How well do first-principles methods describe IrSi3P3 (Cm)?

Direct gap. Measurements give 1.8 eV (smallest direct gap, powder, diffuse reflectance). Calculations give 2.08 eV with r2SCAN+rVV10, 1.77 eV with DFT-PBE, 2.09 eV with DFT-r2SCAN and 2.52 eV with DFT-HSE06.